DFT results

Crystal; Space group; Case; Theory; Remark; max. atomic spin moment ms [Bohr magnetons]; experiment
monoclinic Br3ClOs; Cc; -; rVV10; -; 1.162; -
Rb2NaCrF6; Fm-3m; (110) surface, 11.9 Å film; r²SCAN+rVV10; -; 2.541; -
tetragonal F5MnRb2; P4/mmm; -; rSCAN; not the ground state; 3.681; ordered moment = 3.3 μB (for Mn, neutron powder diffraction)
CaV2O5; Pmmn; -; r²SCAN+rVV10; -; 0.767; -
monoclinic F4OV2; C2/c; -; r²SCAN+rVV10; -; 1.596; -
cubic AlCoMn2; F-43m; -; MS0; doubtful: the run may have ended in a false, metastable or unconverged electronic or spin state; 3.551; -
monoclinic ITeV; P2_1/m; two-dimensional crystal, 2L; rev-vdW-DF2; -; 1.977; -
triclinic FeO4P; P-1; -; DFT-r2SCAN; -; 3.971; FeO4P (Pnma): ordered moment = 4.15 μB (for Fe, at 2 K, by neutron diffraction, on a powder)
CrSeBr; P3m1; sheet, 2 layers; DFT-HSE06; -; 3.222; -
triclinic C2MnN2S2; P-1; -; r²SCAN+rVV10; -; 4.399; C2MnN2S2 (C2/m): ordered moment = 4.02 μB (for Mn, 1.5 K, neutron powder diffraction)
rhombohedral CoLa2O6Rh(11-20); R-3; 5.6 Å thick layer; DFT-HSE06; -; 1.831; -
monoclinic Gd2O7Si2; C2/m; -; DFT-PBEsol; -; 6.860; -
TlMo2O2Cl7; P-1; -; DFT (LDA); -; 0.758; -
orthorhombic CoMnO4; Imma; -; DFT-r2SCAN; -; 2.649; -
orthorhombic BaO5RhSr2(010); Immm; 5.9 Å thick layer; DFT-HSE06; -; 0.503; -
PdCuP2O7; C2; -; DFT-PBEsol; not the ground state; 0.654; -